Calculated properties

Within MACE-MPA-0 (machine-learned potential), ordered Sn0.5Si0.5O2 (space group Pmn2_1, no. 31) is found to have an enthalpy of formation of -2.16 eV/atom.
Within DFT (PBEsol), Hf4Ni7Ge6 (space group Im-3m, no. 229) (+4.5% equibiaxial strain in (001), other strain components zero) is found to have a N(E) within ~0.4 eV of EF of 0.754 states/eV per atom, an E(ε) − E(0) of 60.33 meV per atom and an average in-plane stress (tensile positive) of 13.87 GPa.
ordered Si0.5Ge0.25Sn0.25 (space group Pmm2, no. 25) (uniaxial strain ε = +3% along [001]) was studied in PW91, where its E(ε) − E(0) equals 5.927 meV per atom and its uniaxial stress σ (positive in tension) equals 2.616 GPa.
CuZnO2 (space group P-4m2, no. 115) was studied in DFT (PBEsol), where its cell volume per atom equals 11.5 A^3/atom.
Within DFT (PBE), SnSi5C6 (space group Cm, no. 8) (uniaxial strain ε = -0.75% along [001]) is found to have a CBM effective mass of 0.41 mₑ.
Within PBE+D3(BJ), Pt3Se4Te2 (space group P-3m1, no. 164) (P-3m1 ordered phase, 67% dissimilar pairs) is found to have a crystal density of 10.09 g cm⁻³, a mean nearest-neighbour distance of 2.582 Å, a lattice parameter a of 3.876 Å and a c-axis lattice parameter of 14.62 Å.
GaN (+1.6% (10-10) biaxial strain) was studied in Tersoff (force field), where its cell volume per atom equals 11.6 A^3/atom. Experiment gives unstrained GaN (P63mc) a volume of 11.52 Å³/atom (diffraction).
Within GW (G₀W₀@PBEsol), Ga2AlPAs2 (space group I-4m2, no. 119) (+1% (001) biaxial strain) is found to have a calculated Eg^dir of 1.701 eV.
Within hybrid DFT (HSE06), tetragonal SiS2 is found to have a calculated energy band gap of 3.87 eV.
PtCuAl2 (space group P2_1, no. 4) was studied in DFT (PBE), where its N(E) within ~0.2 eV of EF equals 0.257 states/eV per atom.
Within DFT (PBEsol), SnTiSi2O8 (space group I-4m2, no. 119) is found to have a CBM effective mass of 2.24 mₑ.
Within rev-vdW-DF2, TiMoS3Se (space group P3m1, no. 156) (+1.5% (0001) biaxial strain) is found to have a cell volume per atom of 19.5 A^3/atom.
In3AlSb3As (space group Pm) (+3.6% uniaxial strain along [010]) was studied in PBE+D3(BJ), where its E(ε) − E(0) equals 6.528 meV per atom and its uniaxial stress σ (positive in tension) equals 1.824 GPa.
ZnP2O6 (space group Cc, no. 9) (uniaxial strain ε = +2% along [100]) was studied in HSE06@PBE, where its calculated Eg^dir equals 6.834 eV.
SnP (space group I4mm, no. 107) was studied in DFT (LDA), where its N(E) within ~0.2 eV of EF equals 0.254 states/eV per atom and its avg. Fermi velocity vF equals 13.41 10⁵ m/s.
Within DFT (PBEsol), ordered In0.5Al0.5Sb (space group Cm, no. 8) (-0.75% (010) biaxial strain) is found to have a calculated Eg^dir of 0.518 eV.